With SCAN, we obtain for RbIBr₂ (P6₃/mmc) (remark: doubtful) a harmonic mean of the directional hole effective masses of 2.047 mₑ.

Calculations on full-Heusler MnCo₂Ge with MS2 yield a DOS within ~0.2 eV of EF of 0.341 states/eV per atom, an average vF of 4.722 10⁵ m/s, a spin polarization near EF of 99.50 % and a highest spin magnetic moment among all atomic sites of 3.102 μ_B. Measurements on MnCo2Ge (Fm-3m) find an ordered moment of 3.25 μB (for Mn, XMCD).

Calculations on LiScRhSb (F-43m) with PBEsol on HSE06 bands + SOC yield an electron mobility (directional average, 300 K) of 116.6 cm² V⁻¹ s⁻¹ and a direction-averaged hole drift mobility at 300 K of 194.5 cm² V⁻¹ s⁻¹.

With r2SCANh, we obtain for zinc-blende SrO a theoretical lowest direct bandgap of 4.469 eV. Measurements on SrO (phase not stated) find a smallest direct gap of 5.79 eV (2 K, at X).

Calculations on AgAlTe2 (P-4m2) with rVV10 yield a formation energy from the elements of -0.3 eV/atom.

Calculations on B2 PdAl (Pm-3m) (+2.4% biaxial strain in the (001) plane) with GGA-PBEsol (remark: doubtful: the k-mesh, or the interpolation on it, may be too coarse) yield a cell volume per atom of 14 Å^3/atom.

Calculations on NbIr₂ (Cmcm) with r²SCAN yield a mass per unit volume of 17.24 g/cm^3, a mean nearest-neighbour (NN) spacing of 2.727 Å, a lattice parameter a of 8.442 Å, a lattice constant b of 4.930 Å, a unit cell dimension c of 4.418 Å and a mean distance between the iridium site and the 12 closest atoms of 2.780 Å.

With HSE, we obtain for TaTiN (P4/nmm) a cell volume per atom of 13 Å^3/atom.

Calculations on PtPd₂In (P4/mmm) with HSE (remark: doubtful: it includes the strain energy of another functional's geometry) yield a formation energy from the elements of -0.6 eV/atom.

Calculations on SrTiPt₂In (I-4m2) with GGA-PBEsol yield a formation energy from the elements of -0.7 eV/atom.

Calculations on Zn2GeO4 (Cmmm) (on the lattice of Zn2SnO4) with HSE yield a theoretical band gap Eg of 2.2 eV. In the lab, unstrained Zn2GeO4 (R-3) shows a band gap of 4.68 eV.

With GGA-PBEsol, we obtain for Sn₅Ge₄Pb₃ (Cm) a cell volume per atom of 32 Å^3/atom.

Calculations on Th2NAsO (P3m1) (+1.5% biaxial strain in the (0001) plane, other dimensions held) with GGA-PBEsol yield a theoretical lowest direct bandgap of 0.997 eV.

Calculations on CrB-type YGe (Cmcm) (+1.6% biaxial strain in the (001) plane) with r²SCAN yield a distance from germanium to the furthest atom in its first coordination sphere of 3.261 Å and an ε⊥ (normal to the (001) plane) of -0.951 %.

With HSE, we obtain for AgTaCl₆ (R-3) (at 0.5 GPa) a cell volume per atom of 26 Å^3/atom.

Calculations on Mg₂Ni (C2/m) with SevenNet-l3i5 (machine-learned potential) yield a cell volume per atom of 17 Å^3/atom. When Mg2Ni (P6222) is measured, the volume is 17.17 Å³/atom (diffraction).